DFT (r2SCAN) gives monoclinic sodium yttrium bromide (P2₁/c) a calculated density of 3.57 g/cm^3, a ΔE vs. competing phases of 11 meV/atom and an atomization energy per atom of 3.47 eV per atom.
DFT (r2SCAN) gives trigonal Ni₃K₂F₉ (P3̄m1) a calculated density of 3.90 g/cm^3, an atomization energy per atom of 4.12 eV per atom and a DOS at the Fermi level of 1.052 per eV per atom.
DFT (PBE) gives cubic SnPdLi₂ (F4̄3m) a formation energy of -0.6 eV per atom.
r²SCAN+rVV10 gives orthorhombic Os₃As₄Te₂ (Pnnm) a calculated density of 10.99 g/cm^3, a ΔE vs. competing phases of 85 meV/atom and an atomization energy per atom of 4.98 eV per atom.
DFT (r2SCAN) predicts that cubic PbEu₃ (Pm3̄m) has a net magnetic moment μ of 5.5 μB per atom.
DFT (PBE) gives tetragonal tetraberyllium boride (P4/nmm) a formation energy of 0.0 eV per atom. In the lab, it shows a formation enthalpy of -18.8 kcal/mol (298 K).
DFT (r2SCAN) gives orthorhombic sodium germanate (Cmc2₁) a formation energy of -1.9 eV per atom.
PBE+U gives orthorhombic vanadium dioxide (Pca2₁) a volume of 10 Å^3/atom. Experiment gives VO2 (P21/c) a volume of 9.79 Å³/atom (diffraction).